InCr (space group P4/nmm, tetragonal) | MACE-MPA-0 (machine-learned potential) (remark: not the ground state) | energy of formation: 0.27 eV/atom
Ga2In2SSe3 (space group Pm, monoclinic), -2.4% biaxial strain in the (001) plane | PET-OMAD-S+D3(BJ) (machine-learned potential) | volume: 23.5 Å³/atom
AgCu2Al3In (space group Amm2) | hybrid DFT (HSE06) | volume: 16.3 Å³/atom
C14H4S12 (space group P2_1, monoclinic) | HSE06+D3 | volume: 16.8 Å³/atom; vs experiment: volume 16.21 Å³/atom (210 K, diffraction)
BiTe2I4 (space group P-1, triclinic) | HSE06+D3 | density: 5.173 g/cm³ | mean distance to the nearest neighbour: 2.937 Å | lattice constant a: 7.870 Å | lattice constant b: 8.283 Å | lattice constant c: 9.906 Å | mean distance from the I site to its first shell of neighbours: 3.083 Å
PtNiW2 (space group Pmmm, orthorhombic) | DFT (r2SCAN) | density: 18.00 g/cm³ | mean distance to the nearest neighbour: 2.609 Å | lattice constant a: 2.682 Å | lattice constant b: 3.993 Å | lattice constant c: 5.353 Å | mean distance from the Ni site to its 12 nearest neighbours: 2.707 Å
Au4Pt2Ca (space group I4/mmm, tetragonal), -1.2% uniaxial strain along [110] | PET-OMat-S (machine-learned potential) | energy relative to the unstrained cell: 1.397 meV/atom | uniaxial stress, positive in tension: -1.983 GPa
Co3Ir2 (space group I4/mmm, tetragonal) | PET-OMat-S (machine-learned potential) | volume: 12.5 Å³/atom